| Compound | Symmetry | Case | Theory | Remark | Result | experimental value |
|---|---|---|---|---|---|---|
| BeO₂ | Pa3̄ | - | LDA | - | formation energy -1.8 eV per atom | - |
| Na3InP2 | Ibam | - | GGA-PBEsol | - | K0 20 GPa | - |
| Pb₅Si₃ | Amm2 | - | HSE06 | - | cell volume per atom 32 A^3/atom | - |
| Cd₃HgSe₂Te₂ | P3m1 | - | r²SCAN | - | cell volume per atom 32 A^3/atom | - |
| CaSnS₂ | P4/mmm | -1.5% equibiaxial strain in (001) | BEEF-vdW | - | cell volume per atom 24 A^3/atom | - |
| Zr₂ZnGa | P4/mmm | - | MACE-MPA-0 (machine-learned potential) | - | K0 103 GPa | - |
| K₂S₂O₅ | P2₁/m | - | HSE06 | - | unit-cell parameter a 6.995 Å; b 6.194 Å; lattice parameter c 7.719 Å; density ρ 2.248 g cm⁻³; average nearest-neighbor distance ⟨dNN⟩ 1.764 Å; conventional-cell β 100.9 deg | a = 6.921, b = 6.16, c = 7.537 Å (single crystal, 298 K, single-crystal X-ray diffraction, on the paper's own axes), density = 2.34 g/cm³ (K0_1 type) |
| Ba₂AgP | R3̄m | - | HSE06 | - | computed electronic band gap 1.3 eV | - |
| SiSn | Cm | - | LDA | without LO-TO splitting | maximum zone-center phonon frequency (no LO-TO splitting) 463 1/cm | - |
| Mg₂HgZnS₄ | P3m1 | P = 4 GPa | r2SCAN+D3(BJ) | without LO-TO splitting | maximum zone-center phonon frequency (no LO-TO splitting) 422 1/cm | - |
| Pb3S2Se | Immm | - | PET-MAD-S 1.6 (machine-learned potential) | - | formation energy -0.7 eV per atom | - |
| Cr3Ge | Pm-3n | -1% biaxial strain in the (001) plane | HSE06 | - | computed electronic band gap 0.0 eV | unstrained Cr3Ge (A15, Pm-3n): band gap = 0 eV (a metal, no gap) |
| TlVF6 | R-3m | - | GGA-PBEsol | - | average high-frequency dielectric constant 3.124; n_avg (long-wavelength limit, mean over directions) 1.767 | - |
| SrIn2I4 | C2/m | - | r²SCAN | - | static εr 12 | - |
| Ta₂W₂Re | I4mm | - | GGA-PBEsol | - | K0 289 GPa | - |
| WNi₃Zn₂ | P4/mmm | - | AM05 | - | computed electronic band gap 0.0 eV | - |